Compound, Symmetry, Case, Theory, Remark, Result, measured
NiCu3, Pmmm, "(110) surface, 6.2 Å film", GGA-PBE, doubtful, density of electronic states g(E) within roughly 0.2 eV on either side of the Fermi level 0.495 states/eV per atom, -
orthorhombic MnCoNi₂, "Pmmm, No. 47", "(110)-oriented surface, 6.2 Å thick", GGA-PBE, doubtful, density of electronic states g(E) within roughly 0.2 eV on either side of the Fermi level 1.130 states/eV per atom; spin polarization near the Fermi level -59.12 %, -
IrPtSi2, Pmc21, -, GGA-PBEsol, -, density of electronic states g(E) within roughly 0.2 eV on either side of the Fermi level 0.146 states/eV per atom, -
tetragonal CaMnSi, "P4/nmm, No. 129", "(100)-oriented surface, 5.9 Å thick", DFT-LDA, -, density of electronic states g(E) within roughly 0.2 eV on either side of the Fermi level 0.894 states/eV per atom; spin polarization near the Fermi level 3.33 %; largest on-site spin moment 2.072 μB, -
β-FeB, -, -, BLYP, -, density of electronic states g(E) within roughly 0.2 eV on either side of the Fermi level 0.811 states/eV per atom; spin polarization near the Fermi level -65.27 %; largest on-site spin moment 1.258 μB, "ordered moment 1.1 μB (for Fe, 4 K, magnetisation)"
TiPtSi2, Pmc21, "(010) surface, 9.4 Å film", r²SCAN, -, density of electronic states g(E) within roughly 0.2 eV on either side of the Fermi level 0.487 states/eV per atom, -
orthorhombic CoNiGe₂, "Pmc2₁, No. 26", "(010)-oriented surface, 6.0 Å thick", DFT-LDA, -, density of electronic states g(E) within roughly 0.2 eV on either side of the Fermi level 0.485 states/eV per atom, -
orthorhombic Cu₂GeSe₃, -, "(100)-oriented surface, 6.0 Å thick", r²SCAN, -, density of electronic states g(E) within roughly 0.2 eV on either side of the Fermi level 0.417 states/eV per atom, -